Computed values

orthorhombic MgHg₂Hf₃Ti₃Ag₃ (space group Cmm2, No. 35), -0.5% uniaxial strain parallel to [010] by PET-OMat-S (machine-learned potential) => volume 19.5 Å³ per atom
rhombohedral CaY₂ZrO₆ (space group R3, No. 146) by HSE06 => volume 14.0 Å³ per atom
Al2NP (space group R3m) by PET-MAD-S 1.6+D3(BJ) (machine-learned potential) => elastic constant C44 60.91 GPa, Poisson's ratio (Hill average) 0.268, Vickers hardness (empirical estimate) 10.33 GPa, longitudinal speed of sound in a polycrystal 8.787 km/s, transverse speed of sound in a polycrystal 4.949 km/s, elastic Debye temperature 669.1 K
hexagonal Pd₂Si (space group P6₃/mmc, No. 194), at p = 5 GPa by r²SCAN => density of states within about 0.2 eV of the Fermi level 0.405 states/eV per atom
GaNbO4 (space group C2/m) by PBEsol => mean electron effective mass 1.73 electron masses
orthorhombic InCu₅Sn₂ (space group Pmm2, No. 25) by HSE12s => density of states within about 0.2 eV of the Fermi level 0.226 states/eV per atom
orthorhombic MoSnS₄ (space group Pmmn, No. 59) by HSE06+D3(BJ) (remark: doubtful: it includes the strain energy of another functional's geometry) => formation energy -0.42 eV per atom
rhombohedral Pb₂Zn₃Se₃Te₂ (space group R3m, No. 160), at p = 1 GPa by SOGGA => hole mass (harmonic mean over directions) 0.416 m_e
gamma-PbGe₄O₉, +2.4% uniaxial strain parallel to [100] by r²SCAN => longest distance from Ge to its first shell of neighbours 1.948 Å, mean transverse strain -0.675 %
trigonal Ga₂AlAs₂Bi (space group P3m1, No. 156) by MS2 (remark: doubtful: it includes the strain energy of another functional's geometry) => formation energy -0.19 eV per atom
monoclinic Fe₂CoNi₃ (space group P2/m, No. 10) by optPBE-vdW => theoretical band gap 0.00 eV
ZrCoSi (space group Pnma), +2.4% biaxial strain in the (010) plane by rev-vdW-DF2 => density of states within about 0.4 eV of the Fermi level 0.739 states/eV per atom
SnGe3S2TeSe (space group Cm), at 1 GPa by PBEsol => lattice constant a 26.56 Å, lattice constant b 3.951 Å, lattice constant c 6.810 Å, density 5.668 g/cm³, mean distance to the nearest neighbour 2.669 Å, shortest distance from Se to its first shell of neighbours 2.626 Å
cubic Mo₄GaTe₄Se₄ (space group F-43m, No. 216), (001)-plane biaxial strain: +0.75% by PBEsol => volume 23.0 Å³ per atom [measured: unstrained Mo4GaTe4Se4 (F-43m): volume 23.03 Å³/atom (diffraction)]
tetragonal Hf₆Zn₄InPb (space group I4/mmm, No. 139), +3% equibiaxial strain in (001), other strain components zero by r²SCAN => mean distance to the nearest neighbour 2.931 Å, shortest distance from Pb to its first shell of neighbours 3.176 Å, longest distance from Pb to its first shell of neighbours 3.290 Å
rhombohedral Rh₂CoPtAl₄ (space group R-3m, No. 166), +2% equibiaxial strain in (0001), other strain components zero by HISS => net magnetic moment 0.23 μB per atom
trigonal WCrSi₄C₆ (space group P3m1, No. 156), (0001)-plane biaxial strain: +2.4% by AM05 => theoretical band gap 0.00 eV
C6H5ClN2 (space group P-1) by rVV10 => shear modulus (Hill average) 4.20 GPa, Young's modulus (Hill average) 11.55 GPa, Poisson's ratio (Hill average) 0.376
δ-Ni₂Al₃ (space group P-3m1, No. 164) by TM => volume 13.4 Å³ per atom
pyrochlore Bi₂Sn₂O₇ (space group Fd-3m, No. 227), -1% uniaxial strain parallel to [110] by M08-SO => theoretical band gap 6.24 eV [measured: unstrained Bi2Sn2O7 (phase not stated): optical gap 2.79 eV (powder, direct-transition Tauc plot, UV-vis diffuse reflectance)]
tetragonal Hf₅Mn₃ (space group P4/mmm, No. 123) by PET-OMat-S (machine-learned potential) => elastic constant C44 21.88 GPa, Poisson's ratio (Hill average) 0.366, longitudinal speed of sound in a polycrystal 3.600 km/s, transverse speed of sound in a polycrystal 1.653 km/s, elastic Debye temperature 213.8 K
Ti2W2Co2NiPt (space group Cmmm), -1% biaxial strain in the (001) plane by r²SCAN => volume 13.4 Å³ per atom
TaNbWMo (space group P-43m) by PBEsol => formation energy -0.12 eV per atom
2H-YCuO₂, (0001)-plane biaxial strain: -1.5% by evGW0@r2SCAN => theoretical smallest direct gap 4.376 eV, median energy of the optical transitions 8.883 eV